{"compound": "bcc Ar", "space_group": "Im-3m", "method": "HISS", "calculated smallest direct gap [eV]": 11.06, "measured": "Ar (Fm-3m): band gap 14.15 eV"}
{"compound": "YAgSe2", "space_group": "P-421m", "method": "MS-B86bl", "electron effective mass m* [m0]": 0.35}
{"compound": "Cs2SbF6", "space_group": "Fm-3m", "method": "SevenNet-0 (machine-learned potential)", "bulk elastic modulus [GPa]": 12}
{"compound": "Pd3Ir3ScY5", "space_group": "#44", "method": "HSE06", "density of states within about 0.4 eV of the Fermi energy [states/eV per atom]": 0.403}
{"compound": "ZnSnSe2", "system": "2D form, under an in-plane biaxial strain of +3.6%", "method": "HSE06@PBE", "calculated smallest direct gap [eV]": 1.770}
{"compound": "Ir2BaBAs", "space_group": "#107", "method": "r2SCAN+rVV10", "calculated bandgap [eV]": 0.00}
{"compound": "AlGaIn5N7", "space_group": "#160", "method": "HSE06", "calculated smallest direct gap [eV]": 1.661}
{"compound": "Al7Ni2Co3Pt2", "space_group": "#10", "system": "under +3% shear between [010] and [100]", "method": "vdW-DF2", "remark": "doubtful", "strain energy E_s [meV/atom]": 3.235, "shear component of the stress tensor [GPa]": 2.607}
{"compound": "C7H8O2Te", "space_group": "#2", "method": "HSE06+D3(BJ)", "remark": "doubtful", "hole conductivity effective mass (directional harmonic mean) [m0]": 2.129}
{"compound": "Ta3VIr2", "space_group": "Fmm2", "method": "HISS", "density of states within about 0.2 eV of the Fermi energy [states/eV per atom]": 0.557}
{"compound": "SnTe", "space_group": "P63/mmc", "system": "on the lattice of PbTe", "method": "PBEsol", "Θ_D (elastic) [K]": 178.2, "measured": "unstrained SnTe (Fm-3m): Debye temperature 130 K (calorimetric, thermodynamic Debye temperature)"}
{"compound": "ZnSiSbAs", "space_group": "#24", "method": "r²SCAN", "V/N [Å^3/atom]": 24.3}
{"compound": "ZnPtVLi", "space_group": "#216", "method": "HSE12s", "calculated smallest direct gap [eV]": 0.700, "hole conductivity effective mass (directional harmonic mean) [m0]": 0.288}
{"compound": "TiHf3S2Se6", "space_group": "#12", "method": "r2SCAN+D3(BJ)", "hole conductivity effective mass (directional harmonic mean) [m0]": 0.250}
{"compound": "Ba3Fe2SnO9", "space_group": "P-3m1", "method": "r²SCAN", "unit-cell edge length a [Å]": 5.666, "unit-cell parameter c [Å]": 6.935, "density ρ [g/cm3]": 6.774, "mean nearest-neighbour distance [Å]": 2.137}
{"compound": "Ir2Mo5VZr4", "space_group": "#38", "system": "under +3.6% shear between [100] and [001]", "method": "MACE-MPA-0 (machine-learned potential)", "strain energy E_s [meV/atom]": 4.122, "shear component of the stress tensor [GPa]": 2.080}
{"compound": "IrFeCaGe2", "space_group": "#119", "system": "+0.75% biaxial strain parallel to (100)", "method": "MACE-MPA-0 (machine-learned potential)", "strain energy E_s [meV/atom]": 1.071, "mean in-plane normal stress in the tension-positive convention [GPa]": 1.290}
{"compound": "ZnHg4SeTe4", "space_group": "#8", "method": "Stillinger-Weber (force field)", "G_H [GPa]": 16.21, "Hill-averaged Young's modulus [GPa]": 43.56, "Poisson's ratio from the Hill-averaged bulk and shear moduli": 0.343, "longitudinal wave speed c_L in a polycrystal [km s⁻¹]": 2.968, "speed of sound (shear waves, polycrystal) [km s⁻¹]": 1.450, "Θ_D (elastic) [K]": 153.7}
{"compound": "C18H10Cl2O2S2", "space_group": "#2", "system": "under 2 GPa", "method": "LDA", "remark": "doubtful", "hole conductivity effective mass (directional harmonic mean) [m0]": 3.799}
{"compound": "Ni5Ca", "space_group": "#191", "method": "PBEsol", "density of states within about 0.2 eV of the Fermi energy [states/eV per atom]": 1.292, "spin polarization ratio near the Fermi energy [%]": -39.76, "highest spin magnetic moment among all atomic sites [μ_B]": 0.462}
{"compound": "Al4N3P", "space_group": "#160", "method": "r2SCAN+rVV10", "density of states within about 0.2 eV of the Fermi energy [states/eV per atom]": 0.090}
{"compound": "ReCo2Si", "space_group": "Fm-3m", "system": "on the lattice of MnCo2Si", "method": "PBEsol+SOC", "density of states within about 0.2 eV of the Fermi energy [states/eV per atom]": 1.558, "highest spin magnetic moment among all atomic sites [μ_B]": 0.389, "maximum absolute site-resolved orbital moment m_orb [μ_B]": 0.044}
{"compound": "Cu2Au2O3", "space_group": "#141", "method": "r²SCAN", "density ρ [g/cm3]": 10.09, "mean nearest-neighbour distance [Å]": 1.978, "unit-cell edge length a [Å]": 5.971, "unit-cell parameter c [Å]": 10.51, "mean distance d_avg of the 2 nearest atoms from the Au site [Å]": 2.027}
{"compound": "Zn2LaSrSi2", "space_group": "#164", "system": "+2.25% biaxial strain parallel to (0001)", "method": "SevenNet-l3i5 (machine-learned potential)", "strain energy E_s [meV/atom]": 8.068, "mean in-plane normal stress in the tension-positive convention [GPa]": 2.354}
{"compound": "CdZn7S6Se2", "space_group": "P3m1", "method": "MACE-MPA-0 (machine-learned potential)", "lowest ω_opt(Γ) (< 0 if imaginary) [cm^-1]": 26.74}
{"compound": "Sn2CuSrGe", "space_group": "#107", "method": "PET-OMat-S (machine-learned potential)", "elastic modulus C44 [GPa]": 16.90, "Poisson's ratio from the Hill-averaged bulk and shear moduli": 0.372, "longitudinal wave speed c_L in a polycrystal [km s⁻¹]": 3.355, "speed of sound (shear waves, polycrystal) [km s⁻¹]": 1.514, "Θ_D (elastic) [K]": 174.9}
{"compound": "Hf2NaCl6", "space_group": "#162", "method": "PBEsol", "heat of formation [eV/atom]": -1.59}
{"compound": "WMoPd4", "space_group": "P4/mmm", "method": "r²SCAN", "V/N [Å^3/atom]": 15.0}
{"compound": "Bi2Rh", "space_group": "#12", "method": "SevenNet-l3i5 (machine-learned potential)", "G_H [GPa]": 11.31, "Hill-averaged Young's modulus [GPa]": 31.32, "Poisson's ratio from the Hill-averaged bulk and shear moduli": 0.384, "longitudinal wave speed c_L in a polycrystal [km s⁻¹]": 2.320, "speed of sound (shear waves, polycrystal) [km s⁻¹]": 1.006, "Θ_D (elastic) [K]": 114.5}
{"compound": "TaBaSbO6", "space_group": "#149", "method": "r²SCAN", "heat of formation [eV/atom]": -2.69}
{"compound": "Gd2CN2O2", "space_group": "#164", "system": "+0.75% biaxial strain parallel to (0001)", "method": "r²SCAN", "remark": "doubtful", "electron effective mass m* [m0]": 3.48}
{"compound": "BaNiF6 (barium hexafluoronickelate(IV))", "space_group": "#166", "system": "+4.5% biaxial strain parallel to (0001)", "method": "DD-r2SCANH", "calculated smallest direct gap [eV]": 6.234}